Calculated properties

PBEsol gives ordered Ta0.25Nb0.75C in Pmm2 (+3.6% equibiaxial strain in (100)) a calculated VBM–CBM gap of 0.0 eV.
PBEsol predicts that Ni3Nb in I4/mmm (pressurized to 6 GPa) has a DOS near EF (about ±0.2 eV) of 0.405 states/eV per atom and a Fermi velocity averaged over the Fermi surface of 4.125 10⁵ m/s.
PBE+D4 gives wurtzite AlP (+3% [1-100] uniaxial strain) an orientationally averaged electronic relative permittivity εr,∞ of 8.249. Experiment gives unstrained AlP (F-43m) an electronic permittivity of 7.54.
PBE+D3(BJ) gives MoWS2Se2 in P-6m2 (+1% equibiaxial strain in (0001)) a cell volume per atom of 19 Å³/atom.
WC predicts that AlTi in R-3m has a calculated VBM–CBM gap of 0.0 eV. When AlTi (P4/mmm) is measured, the band gap is 0 eV (metallic, no gap).
PBEsol gives ZrSc2CaO6 in R32 a directionally averaged hole effective mass (harmonic mean) of 0.789 m_e.
PET-OMat-S (machine-learned potential) gives ordered Hg0.375Zn0.625Te in P3m1 a frequency of the lowest Γ-point optical mode (negative values denote imaginary frequencies) of 15.08 cm⁻¹.
SevenNet-l3i5 (machine-learned potential) gives Na3B2Ta2NbO12 in Amm2 a frequency of the lowest Γ-point optical mode (negative values denote imaginary frequencies) of -88.19 cm⁻¹.